First-principles data

cubic ZnFe2S4 [#227] was studied in PBE, where its largest local magnetic moment (spin contribution) equals 1.043 μ_B.

tetragonal Li2FeTe2 [#115] (+1% biaxial strain in the (001) plane, other dimensions held) was studied in r2SCAN (remark: not the ground state), where its largest local magnetic moment (spin contribution) equals 3.488 μ_B.

cubic V4Ir7Ge6 [#229] was studied in PBE, where its largest local magnetic moment (spin contribution) equals 1.810 μ_B.

Within LAK, tetragonal La2ScTiO6 [#123] (at 8 GPa) (remark: doubtful) is found to have a largest local magnetic moment (spin contribution) of 0.399 μ_B.

Within r2SCAN, tetragonal WV2MoO10 [#81] (+2% uniaxial strain along [100], other dimensions held) is found to have a largest local magnetic moment (spin contribution) of 0.983 μ_B, a strain energy of 1.622 meV/atom and a longitudinal stress in uniaxial tension (+) or compression (−) of 2.321 GPa.

trigonal VSn2S6 [#164] (-2% biaxial strain in the (0001) plane) was studied in LDA, where its largest local magnetic moment (spin contribution) equals 1.291 μ_B.

Within PBE, orthorhombic Mo3NiB3 [#63] is found to have a largest local magnetic moment (spin contribution) of 0.000 μ_B.

SrMnSbF [P4/nmm] was studied in RPBE, where its largest local magnetic moment (spin contribution) equals 3.498 μ_B.

tetragonal Sc2Ir5CoB2 [#127] was studied in PBE, where its largest local magnetic moment (spin contribution) equals 1.980 μ_B.

Within PBEsol, an ultrathin sheet of NiIBr (+4% biaxial strain in its plane) is found to have a largest local magnetic moment (spin contribution) of 1.272 μ_B, a strain energy of 22.76 meV/atom and an average in-plane stress (tensile positive) of 2.113 N/m.

trigonal CdMn2Te3 [#156] (-1% uniaxial strain along [0001]) was studied in HSE06, where its largest local magnetic moment (spin contribution) equals 4.427 μ_B.

trigonal RbCrSe2O8 [#164] was studied in r2SCAN, where its largest local magnetic moment (spin contribution) equals 2.840 μ_B.

triclinic Li6Mn5O10 [#1] was studied in PBE+U, where its largest local magnetic moment (spin contribution) equals 4.580 μ_B.

Within HSE06, YGdCuO4 [Cmcm] (on the lattice of LaGdCuO4) is found to have a largest local magnetic moment (spin contribution) of 6.876 μ_B.

monoclinic CdMnSSe [#8] (-1.5% biaxial strain in the (001) plane, other dimensions held) was studied in optB88-vdW, where its largest local magnetic moment (spin contribution) equals 4.479 μ_B, its strain energy equals 4.489 meV/atom and its average in-plane normal stress (+ tensile, − compressive) equals -1.910 GPa.

Sr2Sc2CoO6 [Cmce] was studied in r2SCAN, where its largest local magnetic moment (spin contribution) equals 2.410 μ_B.

As measured, CrF2 (P21/c) has an ordered moment of 3.6 μB (for Cr, give or take 0.2, at 1.9 K, by neutron diffraction, on a powder). monoclinic CrF2 [#14] (+2.4% biaxial strain in the (100) plane, other dimensions held) was studied in PBE+D3(BJ), where its largest local magnetic moment (spin contribution) equals 3.077 μ_B, its strain energy equals 6.947 meV/atom and its average in-plane normal stress (+ tensile, − compressive) equals 3.464 GPa.

Eu3Au3Sb4 [I-43d] was studied in PBE+U, where its largest local magnetic moment (spin contribution) equals 6.720 μ_B.

rhombohedral Y3BiMn4O14 [#166] was studied in PBE+U, where its largest local magnetic moment (spin contribution) equals 3.220 μ_B.

monoclinic CsLi7Fe2O6 [#12] was studied in PBE+U, where its largest local magnetic moment (spin contribution) equals 3.650 μ_B.

Within revPBE, NiTiCl6 [R3] is found to have a largest local magnetic moment (spin contribution) of 1.425 μ_B.

MgCoO3 [R-3] was studied in HSE06, where its largest local magnetic moment (spin contribution) equals 0.654 μ_B.

Within WC, an ultrathin sheet of H2FeO2 (+1% biaxial strain in its plane) is found to have a largest local magnetic moment (spin contribution) of 3.537 μ_B, a strain energy of 0.326 meV/atom and an average in-plane stress (tensile positive) of 0.541 N/m.

Experiment gives LiCoPO4 (olivine, Pnma) an ordered moment of 3.35 μB (for Co). Within PBE, rhombohedral LiCoPO4 [#148] is found to have a largest local magnetic moment (spin contribution) of 2.693 μ_B.